According to optB88-vdW, NiAs-type CrSb (remark: doubtful: it includes the strain energy of another functional's geometry) has an energy of formation of 0.15 eV/atom. Measurements on CrSb (P63/mmc) find a formation enthalpy of -5.999 kJ/mol (powder, 298 K, high-temperature direct synthesis calorimetry).
According to r2SCAN+D3(BJ), TaMo₃S₈ (Pmm2) has an energy of formation of -1.10 eV/atom.
According to PET-MAD-S 1.6 (machine-learned potential), SnSi5C2Ge4 (Cm) has an energy of formation of 0.22 eV/atom.
At the r²SCAN level, Ca2ZrTiO6 (P4/mmm) shows an energy of formation of -3.37 eV/atom.
According to GGA-PBE, W₃CrCu₂B (Fd3̄m) has an energy of formation of 0.13 eV/atom.
At the DFT-LDA level, Re₂SSe₂Te (P3m1) (remark: doubtful: it includes the strain energy of another functional's geometry) shows an energy of formation of -0.12 eV/atom.
At the PET-OMat-S (machine-learned potential) level, AlNbC₂ (P6̄) shows an energy of formation of 0.46 eV/atom.
At the GGA-PBE level, GaAlO3 (R3c) shows an energy of formation of -2.41 eV/atom.
At the GGA-PBE level, Rb₃Au₃Sb₂ (R3̄m) shows an energy of formation of -0.46 eV/atom.
According to GGA-PBEsol, Sc₃Al₂InN₆ (P31m) has an energy of formation of -1.36 eV/atom.
At the PET-OMat-S (machine-learned potential) level, W₂CoCu (P4/mmm) shows an energy of formation of 0.22 eV/atom.
According to PET-OMat-S (machine-learned potential), Al₅Co₂MnPtAu (Pm) has an energy of formation of -0.53 eV/atom.
According to GGA-PBE, Pb₂ZrTiO₆ (R3m) has an energy of formation of -2.53 eV/atom.
According to GGA-PBEsol, WGa₂B₂ (Imm2) has an energy of formation of 0.22 eV/atom.
According to r2SCAN+rVV10, FeCoNi (P3m1) (remark: doubtful: it includes the strain energy of another functional's geometry) has an energy of formation of 0.02 eV/atom.
At the PET-OMat-S (machine-learned potential) level, CuAlNBr (R3m) shows an energy of formation of 0.03 eV/atom.
At the GGA-PBEsol level, Mg5S4Te (R-3m) shows an energy of formation of -1.31 eV/atom.
At the GGA-PBE level, Ba4Ca3Mg13Ni4 (P4/m) shows an energy of formation of -0.02 eV/atom.
According to SevenNet-0 (machine-learned potential), Mn₂HgSeTe₂ (P3m1) (remark: not the ground state) has an energy of formation of -0.18 eV/atom.
At the MACE-MPA-0 (machine-learned potential) level, GaB2Sb2P (Amm2) (remark: doubtful: it includes the strain energy of another functional's geometry) shows an energy of formation of 0.42 eV/atom.
According to DFT-LDA, SbB₂N₃ (Cmcm) (remark: doubtful: it includes the strain energy of another functional's geometry) has an energy of formation of -0.35 eV/atom.
At the PET-OMat-S (machine-learned potential) level, Sn₂GeSi₅ (Cm) shows an energy of formation of 0.13 eV/atom.
At the GGA-PBE level, In7GaAsSb7 (Cm) (remark: doubtful: it includes the strain energy of another functional's geometry) shows an energy of formation of -0.11 eV/atom.
According to rSCAN, ZnF₂ (Fm3̄m) (remark: doubtful: it includes the strain energy of another functional's geometry) has an energy of formation of -2.46 eV/atom. In the lab, ZnF2 (P42/mnm) shows a formation enthalpy of -764.4 kJ/mol (298 K, fluorine bomb calorimetry).
According to LAK, TaNiSi₄ (F222) (remark: doubtful: it includes the strain energy of another functional's geometry) has an energy of formation of 0.12 eV/atom.
At the PET-OMAD-S (machine-learned potential) level, Ta3W2C5 (I4/mmm) shows an energy of formation of -0.32 eV/atom.
According to MACE-MPA-0 (machine-learned potential), LuAlO₃ (I4/mcm) has an energy of formation of -3.42 eV/atom.
According to GGA-PBE, Ge₅Sn (R32) has an energy of formation of 0.34 eV/atom.
At the GGA-PBEsol level, LuBiTa2Se8 (Cm) (remark: doubtful: it includes the strain energy of another functional's geometry) shows an energy of formation of -0.62 eV/atom.
According to DFT-LDA, WReS₂Se₂ (Pm) (remark: doubtful: it includes the strain energy of another functional's geometry) has an energy of formation of -0.60 eV/atom.
At the r²SCAN level, Cs₂ThF₆ (P6̄2m) shows an energy of formation of -3.87 eV/atom.
At the optB86b-vdW level, W₃MoSi₈ (P2/m) (remark: doubtful: it includes the strain energy of another functional's geometry) shows an energy of formation of -0.36 eV/atom.